Computed values

r2SCAN predicts that monoclinic PbHg3TeSe3 (space group Cm) (on the lattice of CdHg3TeSe3) has a computed minimum direct band gap of 1.161 eV.
HSE06 gives monoclinic WP2 (tungsten diphosphide) (space group C2/m) (-3% biaxial strain in the (100) plane) a density of states N(E) averaged over approximately EF ± 0.2 eV of 0.173 states/eV per atom, a ΔE vs. the undeformed cell of 37.16 meV per atom and an average in-plane stress (tensile positive) of -14.43 GPa.
PET-MAD-S 1.6 (machine-learned potential) gives CdAt3 (space group C2) a bulk modulus B0 of 8 GPa.
r2SCAN gives HfRhPt (space group P63/mmc) a volume per atom of 16.3 Å3/atom.
SevenNet-l3i5 (machine-learned potential) predicts that orthorhombic Ta2WGe6 (space group C222) has a bulk modulus B0 of 155 GPa.
SevenNet-l3i5 (machine-learned potential) predicts that NbTi3C2Si2 (space group Pmm2) has a formation energy of -0.39 eV atom⁻¹.
HSE06 gives Ta6WPt (space group I4/mmm) a computed bandgap energy of 0.00 eV.
r2SCAN gives Sn2C (space group I-4m2) a lowest q = 0 optical phonon frequency ν_opt (minus sign if imaginary) of -52.00 cm⁻¹.
HSE06 gives Hg2MgZn3S6 (space group Cm) (+6.75% shear strain between [001] and [010]) an average distance from each atom to its closest neighbor of 2.395 Å, a shortest S–neighbor distance in the first coordination shell of 2.345 Å and a longest S bond length in the first coordination shell of 2.542 Å.
PBEsol gives tetragonal Mn3AgAs (space group P-4m2) a formation energy of 0.58 eV atom⁻¹.
HSE06 predicts that orthorhombic WRu4Al3 (space group Pmmm) (remark: doubtful: the k-mesh, or the interpolation on it, may be too coarse) has a density of states N(E) averaged over approximately EF ± 0.2 eV of 0.281 states/eV per atom.
LDA predicts that In4NAs2P (space group R3m) has a density of states N(E) averaged over approximately EF ± 0.2 eV of 0.111 states/eV per atom.
LDA predicts that monoclinic ordered Sr2Cd0.5Hg0.5As2 (space group Cm) (+1% biaxial strain in the (001) plane) has a ΔE vs. the undeformed cell of 1.662 meV per atom and an average in-plane stress (tensile positive) of 0.957 GPa.
LDA gives tetragonal ordered CdGe0.5Si0.5As2 (space group I-4) a bulk modulus B0 of 68 GPa.
RPA@r2SCAN predicts that tetragonal Ti2Nb2Ru (space group I4/mmm) has a formation energy of -0.25 eV atom⁻¹.
PBEsol predicts that cubic Li2MgGa (space group Fm-3m) has a formation energy of -0.21 eV atom⁻¹.
MACE-MPA-0 (machine-learned potential) gives hexagonal LiBeP (space group P6_3/mmc) a formation energy of -0.01 eV atom⁻¹.
r2SCAN gives orthorhombic In3P2As (space group Pmm2) a reciprocal of the direction-averaged inverse hole effective mass of 0.129 m₀.
r2SCAN gives trigonal HfW2SiC4 (space group P3m1) a formation energy of 0.16 eV atom⁻¹.
r2SCAN+rVV10 predicts that orthorhombic NbMoAl (space group Imma) has a computed bandgap energy of 0.00 eV.
rev-vdW-DF2 predicts that AsH (space group Ama2) (remark: doubtful: it relaxed to a cell whose proportions differ from the given one's by over 8%) has a lowest q = 0 optical phonon frequency ν_opt (minus sign if imaginary) of 55.94 cm⁻¹.
GAM gives trigonal NaIrSe2 (space group P-3m1) (remark: without LO-TO splitting) a highest optical phonon frequency at Γ of 186 cm⁻¹.
PBEsol gives orthorhombic ordered Mg0.25Zn0.75S0.5Te0.5 (space group Amm2) (remark: without LO-TO splitting) a highest optical phonon frequency at Γ of 333 cm⁻¹.
HSE06 gives trigonal RaMgPH (space group P3m1) a computed bandgap energy of 2.67 eV.
N12 predicts that orthorhombic ordered Sr0.5Ca0.5Al2PtPb (space group Amm2) has a density of states N(E) averaged over approximately EF ± 0.4 eV of 0.354 states/eV per atom and a ΔE_mix vs. I4mm SrAl2PtPb and I4mm CaAl2PtPb of 5.881 meV per atom.
r2SCAN+D3(BJ) predicts that trigonal Mg2H2O3 (space group P-3m1) (-3% uniaxial strain along [11-20]) has a lowest q = 0 optical phonon frequency ν_opt (minus sign if imaginary) of 151.1 cm⁻¹.
HISS predicts that cubic SbRh3 (space group Pm-3m) (-1.2% biaxial strain in the (001) plane) has a density of states N(E) averaged over approximately EF ± 0.2 eV of 0.212 states/eV per atom, a mean carrier speed at the Fermi energy of 5.183 10⁵ m/s, a ΔE vs. the undeformed cell of 5.817 meV per atom and an average in-plane stress (tensile positive) of -5.372 GPa.
r2SCAN+SOC predicts that monoclinic BaSr2Mg2As4 (space group C2/m) has a volume per atom of 27.7 Å3/atom.
PBEsol predicts that Ag2CdGeS4 (space group I-42m) (-2% uniaxial strain along [100]) has a computed bandgap energy of 0.40 eV. Measurements on unstrained Ag2CdGeS4 (Pna21) find a band gap of 2.32 eV (UV/vis/NIR diffuse reflectance).
r2SCAN predicts that monoclinic La4Ga2Pb3Ge3 (space group C2) has a lowest q = 0 optical phonon frequency ν_opt (minus sign if imaginary) of -28.68 cm⁻¹.
MACE-MPA-0 (machine-learned potential) gives NbVW2 (space group Cmmm) (remark: without LO-TO splitting) a highest optical phonon frequency at Γ of 237 cm⁻¹.
optB86b-vdW gives tetragonal BaLaS2F (space group P4/nmm) (-0.5% biaxial strain in the (100) plane) a computed bandgap energy of 0.58 eV.